Computed values

With r2SCAN+rVV10, we obtain for α-nickel(II) sulfide [#194] a volume per atom of 14 A^3/atom. As measured, it has a volume of 13.60 Å³/atom (diffraction). Calculations on monoclinic NbS₂Cl₂ [#12] with rVV10 yield a volume per atom of 22 A^3/atom. As measured, it has a volume of 21.90 Å³/atom (diffraction). With PBE0, we obtain for perovskite rubidium manganese fluoride a volume per atom of 15 A^3/atom. With vdW-DF2, we obtain for C14 HfMn2 [P63/mmc] a volume per atom of 15 A^3/atom. In the lab, HfMn2 (P63/mmc) shows a volume of 14.79 Å³/atom (diffraction). Calculations on CaBi2 [Cmcm] with r2SCAN+D4 yield a volume per atom of 31 A^3/atom. In the lab, it shows a volume of 30.82 Å³/atom (diffraction). Calculations on orthorhombic magnesium tetraboride [#62] with vdW-DF3-opt2 yield a volume per atom of 9 A^3/atom. Experiment gives it a volume of 9.04 Å³/atom (diffraction). With GGA-PBE, we obtain for monoclinic Rb₂Zn₃(SeO₃)₄ [#14] a volume per atom of 19 A^3/atom. Measurements on it find a volume of 17.32 Å³/atom (293 K, diffraction). With HSE06, we obtain for 1T-ZrSe2 [P-3m1] a volume per atom of 28 A^3/atom. With r2SCAN+D3, we obtain for beta-RuP4 [P-1] a volume per atom of 15 A^3/atom. When it is measured, the volume is 15.44 Å³/atom (diffraction). Calculations on orthorhombic calcium chloride [#58] with MACE-MPA-0 (a learned potential that was trained on PBE), at its own relaxed structure and not DFT's (remark: in space group P4_2/mnm) yield a volume per atom of 29 A^3/atom. Experiment gives it a volume of 28.09 Å³/atom (diffraction). With revPBE+D3, we obtain for Ba3P3O10Cl [Pca21] a volume per atom of 17 A^3/atom. In experiments on Ba3P3O10Cl (Pca21), the volume is 16.64 Å³/atom (293 K, diffraction). Calculations on xenotime holmium phosphate with MS2 yield a volume per atom of 12 A^3/atom. When it is measured, the volume is 11.86 Å³/atom (diffraction). With B3LYP, we obtain for cubic LiCu₃TiS₄ [#215] a volume per atom of 20 A^3/atom. With rVV10, we obtain for orthorhombic lanthanum scandate [#62] a volume per atom of 14 A^3/atom. In the lab, LaScO3 (Pnma) shows a volume of 13.31 Å³/atom (diffraction). With rev-vdW-DF2, we obtain for 1T-tin disulfide a volume per atom of 23 A^3/atom. With GGA-PBEsol, we obtain for A15 trivanadium silicide [#223] a volume per atom of 13 A^3/atom. Measurements on V3Si (Pm-3n) find a volume of 13.30 Å³/atom (diffraction). With vdW-DF-cx, we obtain for cubic GaV₄S₈ [#216] a volume per atom of 17 A^3/atom. In experiments on it, the volume is 17.34 Å³/atom (diffraction). With revPBE, we obtain for orthorhombic cesium tetrachloromercurate [#62] a volume per atom of 44 A^3/atom. Measurements on it find a volume of 35.38 Å³/atom (diffraction). Calculations on orthorhombic silicon disulfide with vdW-DF3-opt2 yield a volume per atom of 24 A^3/atom. Experiment gives it a volume of 24.65 Å³/atom (diffraction). Calculations on Ni3Sn-type lanthanum trialuminide with HSE06 yield a volume per atom of 22 A^3/atom. Calculations on chalcopyrite lithium indium telluride [#122] with r²SCAN yield a volume per atom of 34 A^3/atom. Calculations on monoclinic tantalum trichloride [#12] with MS2 yield a volume per atom of 25 A^3/atom. Measurements on TaCl3 (Fd-3m) find a volume of 41.17 Å³/atom (diffraction). With PBE+D3, we obtain for orthorhombic BaAg₂SnS₄ [#23] a volume per atom of 24 A^3/atom. In the lab, it shows a volume of 24.78 Å³/atom (diffraction). With HSEsol, we obtain for heazlewoodite (nickel subsulfide) a volume per atom of 13 A^3/atom. In experiments on it, the volume is 13.60 Å³/atom (diffraction).